DFT results

| compound | symmetry | method | result | experimental value |
|---|---|---|---|---|
| ReMgLi4O6 | #5 | r²SCAN | site-averaged Re spin moment (incl. induced contributions) 1 Bohr magnetons | - |
| Na3EuF7 | Cm | r²SCAN | electron occupation of the 5d subshell per europium atom 1.1; occupied Eu 5d band center relative to the valence band maximum -2.21 eV; electron occupation of the 4f subshell per europium atom 5.9; occupied Eu 4f band center relative to the valence band maximum -1.46 eV; electron occupation of the 2p subshell per fluorine atom 5.6; occupied F 2p band center relative to the valence band maximum -1.32 eV | - |
| Cu3Ba2Ge5 | #72 | r²SCAN | ε2^inter(3 eV) 13; ε2^inter(5 eV) 7.5 | - |
| BiPt2Sr2 | #15 | r2SCAN+rVV10 | volume 25 A^3/atom | - |
| KNp6O18 | P1 | r2SCAN+U | distance between the nearest neptunium and oxygen atoms 1.86 Å; distance between the nearest potassium and oxygen atoms 2.80 Å | - |
| TiLa3K3S8 | #166 | r2SCAN+rVV10 shifted to the HSE06 gap | calculated onset energy in excess of the band gap Eg 0.07 eV; optical absorption edge at 10 μm⁻¹ (direct transitions only) 2.74 eV; 589 nm absorption coefficient due to k-conserving transitions 0.00 per μm; ideal solar cell efficiency for a 0.5 μm thick absorber with direct absorption only 11.6 % | - |
| MoSe2 | P-6m2 | r2SCAN+rVV10 | ab-plane effective electron mass 0.76 m₀; me*[001] 0.75 m₀ | MoSe2 (1H monolayer, P63/mmc): electron mass = 0.8 m_e (monolayer, temperature dependence of Shubnikov-de Haas oscillation amplitude) |
| Pd2ZrGa | Pmmn | r²SCAN | 450 nm reflectance 48 %; 550 nm reflectance 51 %; 633 nm reflectance 53 %; 650 nm reflectance 53 % | - |
| NaTmSe2O8 | #2 | r²SCAN | C44 26.6 GPa; C55 27.1 GPa; C66 37.6 GPa; C14 -4.0 GPa; C15 -5.8 GPa; C16 11.5 GPa | - |
| Rb2Be2Si6O15 | Cmc21 | r²SCAN | EFG Vzz (Be) -0.39 ×10²¹ V/m²; electric field gradient asymmetry η at the beryllium nucleus 0.29; Be NQCC (absolute value) 0.498 MHz; Be NQR frequency ν_NQR (highest line) 0.253 MHz | - |
| Ca4Nb2O9 | P1 | HSE | calculated energy gap including spin-orbit interaction 4.08 eV | - |
| SnInNb6 | #200 | r²SCAN | volume scaling exponent of the magnetic moment 6.31; modulus of hydrostatic compression 165 GPa | - |
| Mo3Te4S2 | #156 | HSE | calculated band-gap energy 0.0 eV | - |
| Sr4AlSn8 | Pmm2 | r²SCAN | formation energy from the elements -0.4 eV atom⁻¹ | - |
| Sn2MgScLa | #119 | r²SCAN | DOS(EF) (with SOC) 0.37 per eV per atom | - |
| SrPd2As | Pnma | r²SCAN | distance between the nearest palladium and arsenic atoms 2.55 Å; distance between the nearest strontium and palladium atoms 3.05 Å | - |
| Ga3Ti7Hf3Sb3 | #189 | r²SCAN | calculated energy gap including spin-orbit interaction 0.00 eV | - |
| UGaKCl6 | #163 | r2SCAN+U | saturation magnetic polarisation Js 0.077 T | - |
| Pd8Sc2As | #123 | r²SCAN | orbital-resolved DOS at EF for Sc 3d (eV⁻¹ per Sc atom) 0.16; orbital-resolved DOS at EF for Pd 4d (eV⁻¹ per Pd atom) 0.10; orbital-resolved DOS at EF for As 4s (eV⁻¹ per As atom) 0.011; orbital-resolved DOS at EF for As 4p (eV⁻¹ per As atom) 0.39 | - |
| ZnCa2As2 | #72 | r²SCAN | calculated band-gap energy 0.6 eV | - |
| SnIn6Te10 | #5 | r2SCAN with spin–orbit coupling | valence-band spin-splitting energy 61 meV; CB spin splitting 79 meV | - |
| monoclinic GdAl3B4O12 | #5 | r²SCAN | paramagnetic Curie–Weiss temperature 0.12 K | - |
| LaK3O3 | #74 | r²SCAN | distance between the nearest lanthanum and oxygen atoms 2.23 Å; distance between the nearest potassium and oxygen atoms 2.60 Å | - |
| La2ZrCo9 | R-3m | r²SCAN | formation energy from the elements 0.0 eV atom⁻¹ | - |
| Sc8C3O3N | R-3m | r²SCAN | average Bader volume per Sc atom 10.0 Å^3; average Bader volume per C atom 16.5 Å^3; average Bader volume per O atom 13.6 Å^3; average Bader volume per N atom 14.0 Å^3 | - |
| Sr3ZnSi2 | P21/c | r²SCAN | valence-band separation Ev1 − Ev2 0.00 eV | - |
| Ra3Si6O9N4 | #143 | r²SCAN | calculated band-gap energy 4.8 eV | - |
| Mo8O23 | P2/c | r2SCAN+U | bulk elastic modulus 96 GPa | - |
| CoTi2 | #63 | r²SCAN | formation energy from the elements -0.2 eV atom⁻¹ | - |
| NpSnBr5 | P21/m | r2SCAN+rVV10 | formation energy from the elements -1.4 eV atom⁻¹ | - |
| Sc2RhAl | Fm-3m | r²SCAN | orbital-resolved DOS at EF for Sc 3d (eV⁻¹ per Sc atom) 0.49; orbital-resolved DOS at EF for Rh 4d (eV⁻¹ per Rh atom) 0.44; orbital-resolved DOS at EF for Al 3p (eV⁻¹ per Al atom) 0.32 | - |
| Cu4PdTi | #216 | r²SCAN | ε2^inter(0.5 eV) 89; ε2^inter(0.75 eV) 61; ε2^inter(1 eV) 42; ε2^inter(1.25 eV) 42; ε2^inter(1.5 eV) 22; ε2^inter(2 eV) 22 | - |